rVV10 gives In1 S1 (space group C2/m) a maximum phonon frequency at Γ (simulation cell) of 285.7 cm-1.

MACE-MPA-0 (machine-learned potential) gives Ag2 Bi3 In4 Ni2 Sb1 (space group C2) (remark: doubtful: the cells may differ in a second way, such as a distortion that only some of them made, so their differences needn't come from the stated change) a maximum phonon frequency at Γ (simulation cell) of 142.2 cm-1.

r2SCAN gives As1 Ba4 K4 P3 (space group P-43m) a maximum phonon frequency at Γ (simulation cell) of 201.3 cm-1 and a ΔE_mix vs. F-43m KBaP and F-43m KBaAs of 1.078 meV atom⁻¹.

r2SCAN predicts that hexagonal La2O3 has a maximum phonon frequency at Γ (simulation cell) of 538.1 cm-1.

HSE06 gives Cd1 Mg1 S1 Te3 Zn2 (space group Pm) a maximum phonon frequency at Γ (simulation cell) of 327.7 cm-1 and a ΔE_mix vs. Pm MgZn3STe3 and Pm MgCd3STe3 of -15.87 meV atom⁻¹.

PET-MAD-S 1.6 (machine-learned potential) predicts that Ir2 Sn1 Ti1 (space group I4/mmm) has a maximum phonon frequency at Γ (simulation cell) of 297.1 cm-1.

r2SCAN+D3(BJ) predicts that Ca1 Cd1 F2 H2 O2 (space group Pm) has a maximum phonon frequency at Γ (simulation cell) of 3600 cm-1 and a ΔE_mix vs. Pmn21 CaHOF and Pmn21 CdHOF of 0.053 meV atom⁻¹.

r2SCAN+D3(BJ) predicts that double perovskite Cs2NaInBr6 has a maximum phonon frequency at Γ (simulation cell) of 186.3 cm-1.

PET-OMAD-S (machine-learned potential) predicts that Cd1 Hg1 Pb2 S1 Te3 (space group Pm) has a maximum phonon frequency at Γ (simulation cell) of 260.2 cm-1.

HSE06+D3(BJ) gives Hf1 S4 Se1 (space group P-1) a maximum phonon frequency at Γ (simulation cell) of 355.6 cm-1.

HSE06+D3 gives S1 Se2 Si2 Te1 (space group Cm) a maximum phonon frequency at Γ (simulation cell) of 561.4 cm-1 and a ΔE_mix vs. Cm Si2SSe3 and Cm Si2STe3 of 8.038 meV atom⁻¹.

PET-OMat-S (machine-learned potential) gives CoNiCu4 (space group P2/m) a maximum phonon frequency at Γ (simulation cell) of 268.9 cm-1 and a ΔE_mix vs. P-3m1 NiCu2 and P-3m1 CoCu2 of 11.89 meV atom⁻¹.

PBEsol gives Cd2 O4 Si1 (space group Pbam) a maximum phonon frequency at Γ (simulation cell) of 756.4 cm-1.

PET-OMAD-S (machine-learned potential) predicts that Si1 Sn1 (space group C2/c) has a maximum phonon frequency at Γ (simulation cell) of 466.9 cm-1.

rVV10 predicts that Cu1 F2 (space group Cmce) has a maximum phonon frequency at Γ (simulation cell) of 513.7 cm-1 and a largest atomic spin magnetic moment of 0.731 Bohr magnetons. In experiments on Cu1 F2 (monoclinic distorted rutile, P21/c), the ordered moment is 0.75 μB (for Cu, neutron powder diffraction).

PET-OMAD-S (machine-learned potential) gives As3 Mg2 Na4 Sb1 Zn2 (space group Fmm2) a maximum phonon frequency at Γ (simulation cell) of 270.6 cm-1.

PET-OMat-S (machine-learned potential) predicts that Cs1 I4 Li2 Rb1 (space group Imm2) has a maximum phonon frequency at Γ (simulation cell) of 306.7 cm-1 and a ΔE_mix vs. Immm CsLiI2 and Immm RbLiI2 of 2.052 meV atom⁻¹.

SevenNet-l3i5 (machine-learned potential) predicts that Ta4CoSi (space group I422) has a maximum phonon frequency at Γ (simulation cell) of 376.6 cm-1 and a ΔE_mix vs. I4/mcm Ta2Si and I4/mcm Ta2Co of -11.30 meV atom⁻¹.

PET-OMAD-S (machine-learned potential) gives CaIr2Ge2 (space group Fmmm) a maximum phonon frequency at Γ (simulation cell) of 281.5 cm-1.

r2SCAN gives CsCl-type RuGa a maximum phonon frequency at Γ (simulation cell) of 263.0 cm-1, a polycrystalline Poisson's ratio ν (Hill average) of 0.301, an aggregate compressional wave velocity VP of 5.913 km/s, a vt (polycrystal) of 3.154 km/s and a Debye temperature from elastic constants of 440.5 K.

rVV10 predicts that S1 Se1 Si2 Te2 (space group Cm) has a maximum phonon frequency at Γ (simulation cell) of 493.4 cm-1 and a ΔE_mix vs. Cm Si2SSe3 and Cm Si2STe3 of 5.606 meV atom⁻¹.

rVV10 predicts that Ge1 S1 (space group R-3m) (remark: doubtful: it relaxed to a cell whose proportions differ from the given one's by over 8%) has a maximum phonon frequency at Γ (simulation cell) of 327.6 cm-1.

r2SCAN gives O4 Ta1 V1 (space group I4_1md) a maximum phonon frequency at Γ (simulation cell) of 843.0 cm-1 and a largest atomic spin magnetic moment of 1.621 Bohr magnetons.

MACE-MPA-0 (machine-learned potential) predicts that Al1 Fe2 V1 (space group Cmmm) has a maximum phonon frequency at Γ (simulation cell) of 343.8 cm-1.